Calculated properties

HSE06@PBE predicts that a sheet of MoTe2 (two layers, turned 180°, Te over a hollow) has an electron affinity χ of 3.46 eV.
HSE06@PBE gives a sheet of PbCl2 (parallel-stacked bilayer with Cl directly above non-interfacial Cl) a calculated Eg (direct) of 4.277 eV.
PBE+D3(BJ) gives Mo2S2TeSe (R3m) (1/1 SL) a directional harmonic mean hole mass ⟨1/mh*⟩⁻¹ of 0.877 m_0, an arithmetic mean of the Voigt and Reuss shear moduli of 41.91 GPa, a Young's modulus E in the Hill approximation of 101.9 GPa, an elastic modulus C11 of 196.0 GPa, an elastic modulus C12 of 45.34 GPa and an elastic modulus C13 of 18.86 GPa.
DFT (r2SCAN) predicts that MgLaScO4 (P4/nmm) (2 + 2 superlattice) has a directional harmonic mean hole mass ⟨1/mh*⟩⁻¹ of 2.070 m_0.
DFT (PBEsol) gives AgPt (Pmmn) (2/2 SL) a density of 16.01 g cm⁻³, an average nearest-neighbor distance of 2.757 Å, a lattice parameter a of 2.757 Å, a lattice parameter b of 4.015 Å, a unit cell dimension c of 5.677 Å and a mean bond length at the Pt site for 12-fold coordination of 2.804 Å.
DFT (PBEsol) gives Zr2TaNbC2N2 (Pc) (2 + 2 superlattice) a mean bond length at the Nb site for 6-fold coordination of 2.234 Å and a mean bond length at the Ta site for 6-fold coordination of 2.213 Å.
DFT (PBEsol) gives MnFeCo2Pd2Ni2 (Pmmm) (2/2 SL) a DOS within ~0.4 eV of EF of 1.005 states/eV per atom, a spin polarization near the Fermi level of -25.42 % and a max. atomic spin moment ms of 3.125 μ_B.
SevenNet-0 (machine-learned potential) gives MnCoAs2P2 (P2) (2 + 2 superlattice) (remark: doubtful: it relaxed to a cell whose proportions differ from the given one's by over 8%) an arithmetic mean of the Voigt and Reuss shear moduli of 37.32 GPa, a Young's modulus E in the Hill approximation of 102.6 GPa, a Poisson's ratio (Voigt–Reuss–Hill average) of 0.374, a polycrystalline P-wave velocity of 5.468 km/s, an aggregate shear-wave velocity VS of 2.449 km/s and an elastic Debye temperature θD of 337.4 K.
r2SCAN+rVV10 predicts that a sheet of InS (bilayer, 180° twist, S on top of In) has an electron affinity χ of 4.55 eV.
DFT (PBEsol) gives Os (P6_3/mmc) a volume of 13.9 Å^3/atom. As measured, it has a volume of 13.99 Å³/atom (diffraction).
DFT (PBE) predicts that LaLuO3 (P3m1) (remark: doubtful) has a conduction-band effective mass of 1.30 m_0.
SevenNet-0 (machine-learned potential) predicts that TaSnC2 (P3m1) (4/4 SL) has an enthalpy of formation of 0.32 eV per atom.
DFT (r2SCAN) gives MgCdHgTe3 (Imm2) a volume of 34.8 Å^3/atom.
DFT (PBE) predicts that CoCu (P4/mmm) (3/3 SL) has an enthalpy of formation of 0.07 eV per atom.
MACE-MPA-0 (machine-learned potential) predicts that Cu2ScAlO4 (P-3m1) (1/1 SL) has a volume of 11.8 Å^3/atom.
DFT (PBEsol) gives α-Ca a DOS within ~0.4 eV of EF of 1.195 states/eV per atom, a direction-averaged Drude plasma frequency of 4.075 eV and a ⟨ρλ⟩ (orientational average) of 11.93 10⁻¹⁶ Ω m².
DFT-LDA predicts that a sheet of Ga2SeS (bilayer, 0° twist, S atop Se) (remark: doubtful) has an ionization energy of 5.52 eV.
DFT-LDA gives Sr2MgZnF8 (P4/mmm) (1/1 SL) a conduction-band effective mass of 0.59 m_0.
DFT (PBE) predicts that In2Al2SbAs2P (Pmm2) (1/1 SL) has a conduction-band effective mass of 0.05 m_0.
DFT-LDA gives a sheet of FeBr2 (2L, parallel orientation, Br eclipsing Br) an electron work function of 5.26 eV.
DFT (r2SCAN) gives TaNbW2C2N2 (Pmm2) (1/1 SL) a volume of 10.7 Å^3/atom.
PBE+D3(BJ) predicts that a sheet of PtSe2 has a lattice parameter a of 3.703 Å, an average nearest-neighbor distance of 2.517 Å and an out-of-plane distance between the outermost atoms of 2.657 Å.
DFT (r2SCAN) predicts that YScAlInN4 (Cm) (1/1 SL) has a mean bond length at the In site for 6-fold coordination of 2.365 Å and a mean bond length at the Al site for 6-fold coordination of 2.236 Å.
DFT (PBE) predicts that HgMgSeTe (Pmm2) has a density of 5.586 g cm⁻³, an average nearest-neighbor distance of 2.700 Å, a lattice parameter a of 4.522 Å, a lattice parameter b of 4.527 Å, a unit cell dimension c of 6.265 Å and a mean bond length at the Mg site for 4-fold coordination of 2.712 Å.
PW91 gives chalcopyrite AgAlSe2 a calculated band gap of 1.26 eV. Experimentally, it has a band gap of 2.55 eV (chalcopyrite).
DFT (r2SCAN) predicts that CaAlIn (P-4m2) (2/2 SL) has a DOS within ~0.4 eV of EF of 0.459 states/eV per atom.
MACE-MPA-0 (machine-learned potential) predicts that TaNbAsP (Pmn21) (2 + 2 superlattice) has a volume of 16.5 Å^3/atom.
PET-MAD-S 1.6 (machine-learned potential) predicts that kesterite Cu2ZnSnS4 has an enthalpy of formation of -0.60 eV per atom. Experimentally, it has a formation enthalpy of -467.6 kJ/mol.
DFT (PBEsol) gives CoNiPtCu3 (P3m1) (1/1 SL) a DOS within ~0.4 eV of EF of 0.750 states/eV per atom, a spin polarization near the Fermi level of -51.07 % and a max. atomic spin moment ms of 1.654 μ_B.
DFT (r2SCAN) gives Rb2Li2SeS (Pmm2) (3/3 SL) an enthalpy of formation of -1.40 eV per atom.
DFT (PBEsol) gives MgGeO3 (Cm) a lattice parameter a of 12.45 Å, a lattice parameter b of 2.977 Å, a unit cell dimension c of 6.019 Å, a density of 4.448 g cm⁻³, an average nearest-neighbor distance of 1.831 Å and a conventional unit cell angle β of 104.0 deg. Measurements on MgGeO3 (ilmenite, R-3) find a density of 4.97 g/cm³.
DFT (PBEsol) gives Co6NiPd (Pmm2) (1/1 SL) a DOS within ~0.4 eV of EF of 0.980 states/eV per atom, a spin polarization near the Fermi level of -64.06 % and a max. atomic spin moment ms of 1.676 μ_B.